| compound | symmetry | system | observed | functional | remark | ionization energy [eV] |
|---|---|---|---|---|---|---|
| RbF | Fm-3m | (001) surface, 16.4 Å film | - | RPBE | - | 5.51 |
| indium aluminum gallium arsenide In<sub>3</sub>AlGaAs<sub>5</sub> | Cm, monoclinic | (010) face, 4.2 Å slab | - | PBE0@PBE | - | 5.95 |
| indium aluminum phosphide InAlP<sub>2</sub> | Pmc2<sub>1</sub>, orthorhombic | (010) face, 20.8 Å slab | - | PBE | - | 5.33 |
| CdI2-type MgI<sub>2</sub> | P-3m1, trigonal | 2D slab, 2 ML | - | LDA | - | 6.44 |
| MoS2 | - | sheet, under +1.5% of biaxial strain in its plane | - | PW91 | - | 5.94 |
| hafnium zirconium selenide HfZr<sub>4</sub>Se<sub>10</sub> | R-3m, rhombohedral | (10-11) face, 8.5 Å slab | - | PBE | - | 5.48 |
| γ-SnF<sub>2</sub>(001) surface | - | 8.2 Å slab | - | HSE06@PBE | - | 6.40 |
| lithium gallium oxide LiGaO<sub>2</sub> | I4<sub>1</sub>/amd, tetragonal | (001) face, 4.3 Å slab | - | LDA | - | 6.08 |
| thallium indium aluminum bromide TlInAl<sub>2</sub>Br<sub>8</sub> | P-1, triclinic | 2D slab, 2 ML | - | LDA | - | 6.43 |
| Sn<sub>2</sub>S<sub>3</sub>Se | Cm, monoclinic | 2D slab, layer number N = 1 | - | r2SCAN+D3(BJ) | doubtful | 6.58 |
| Ge<sub>2</sub>SeTe(010) surface | Cm, monoclinic | 6.1 Å slab | - | LDA | - | 5.31 |
| lithium gallium aluminum oxide Li<sub>3</sub>Ga<sub>2</sub>AlO<sub>6</sub> | C2/m, monoclinic | (100) face, 8.6 Å slab | - | LDA | - | 5.51 |
| BiSb5Te9 | Cm | sheet, 2 layers | - | r2SCAN+D3(BJ) | - | 4.90 |
| Sb<sub>2</sub>OTe<sub>2</sub> | C2/m, monoclinic | 2D slab, layer number N = 1 | - | PBE+D3(BJ) | - | 4.54 |
| indium gallium aluminum phosphide In<sub>2</sub>Ga<sub>2</sub>AlP<sub>5</sub> | R3m, rhombohedral | (11-20) face, 8.0 Å slab | - | r²SCAN | - | 5.65 |
| orthorhombic SnSe | Pnma, orthorhombic | 2D slab, 3 ML | SnSe (orthorhombic (GeS-type, Pnma)): ionisation energy = 4.92 eV ((100) face, XPS secondary cut-off) | LDA | - | 4.62 |
| scandium indium nitride ScInN<sub>2</sub> | - | thin film exposing the (010) face, thickness t ≈ 9 Å | - | HSE06 | - | 4.65 |
| calcium magnesium antimonide CaMg<sub>2</sub>Sb<sub>2</sub> | P-3m1, trigonal | (10-11) face, 7.1 Å slab | - | r²SCAN | - | 5.11 |
| magnesium cadmium zinc oxide MgCdZn<sub>2</sub>O<sub>4</sub> | P3m1, trigonal | (11-20) face, 6.6 Å slab | - | PBE+D3 | - | 5.64 |
| Mg2SSe | P3m1 | (11-20) surface, 6.2 Å film | - | r2SCAN+D3(BJ) | - | 6.38 |
| Ga2TeSe | P3m1 | sheet, 1 layer | - | PBE0@PBE | doubtful | 6.18 |
| SnGeSe<sub>2</sub> | Pmc2<sub>1</sub>, orthorhombic | 2D slab, layer number N = 1 | - | PBE | doubtful | 4.81 |
| hexagonal diamond Sn | P63/mmc | (0001) surface, 15.1 Å film, hydrogen-capped | - | PBE | - | 4.42 |
| In3PAsSb | Imm2 | (010) surface, 6.6 Å film | - | TPSS | - | 4.67 |
| HfO2 | P42/nmc | (100) surface, 3.6 Å film | - | RPBE | - | 6.00 |
| WSeTe | P-3m1, trigonal | 2D slab, layer number N = 1 | - | HSE06@PBE | doubtful | 5.44 |
| InGaSTe(100) surface | Pmn2<sub>1</sub>, orthorhombic | 6.1 Å slab | - | PBE0@PBE | - | 5.91 |
| orthorhombic MgGeN<sub>2</sub>(100) surface | Pna2<sub>1</sub>, orthorhombic | 5.5 Å slab | - | PBE+D3 | - | 4.90 |
| NaGaTe2 | I4/mcm | (101)-oriented surface, 7.8 Å film | - | PBEsol | - | 4.99 |
| strontium zirconium titanium oxide Sr<sub>2</sub>ZrTiO<sub>6</sub> | I4/m, tetragonal | (100) face, 11.2 Å slab | - | PBEsol | - | 6.18 |
| rock-salt LiCl(110) surface | Fm-3m, cubic | 3.6 Å slab | - | RPBE | - | 7.17 |
| monoclinic AlNbO<sub>4</sub>(100) surface | C2/m, monoclinic | 5.8 Å slab | - | PBE | - | 7.54 |